Calculated properties

SiH (P3̄m1) | HSE06@PBE | calculated Eg^dir: 2.870 eV
K₄HBr₃ (P4/mmm) | r²SCAN | calculated Eg^dir: 4.193 eV
Hf₅C₂N₃ (R3̄m), (0001) biaxial strain, ε = -2.4% | PBE | mean atomic volume: 12 Å³ per atom
stishovite (SiO2) (P42/mnm), at 8 GPa | GW (G0W0 from PBE) | calculated Eg^dir: 8.262 eV [measured: SiO2 (P42/mnm) at ambient pressure: optical gap = 8.75 eV (single crystal, 290 K, optical absorption threshold)]
LaTiO₂S (P4/mmm), P = 2 GPa | PBE | density of states N(E) averaged over approximately EF ± 0.2 eV: 0.389 states/eV per atom
ordered AlP₀.₂₅As₀.₅Sb₀.₂₅ (P3m1) | SevenNet-0 (machine-learned potential) (remark: without LO-TO splitting) | highest phonon wavenumber at q = 0 (without LO–TO splitting): 411 cm-1
ordered Sc₀.₅Ga₀.₅N (P3m1) | AM05 | formation energy per atom: -1.2 eV/atom
Pt₃Li (Pm3̄m) | PBE (remark: doubtful) | average electron speed at the Fermi level: 5.176 10⁵ m/s
ordered Si₀.₅Ge₀.₁₂₅Sn₀.₃₇₅ (P2) | PBEsol | mean atomic volume: 25 Å³ per atom
ScYAl₂O₆ (P4/mmm), P = 20 GPa | WC | mh* (harmonic average over directions): 0.666 mₑ
Ba₂YTaO₆ (Fm3̄m) | HSE06@PBE | calculated electronic band gap: 5.2 eV [measured: band gap = 4.6 eV (powder, diffuse reflectance)]
ordered Cd₀.₅Zn₀.₅S₀.₅Se₀.₅ (Pmm2), -1.6% uniaxial strain parallel to [001] | r2SCANh | calculated Eg^dir: 1.997 eV [measured: Cd0.5Zn0.5S0.5Se0.5 (wurtzite, P63mc): band gap = 2.45 eV (film, 300 K, optical transmission)]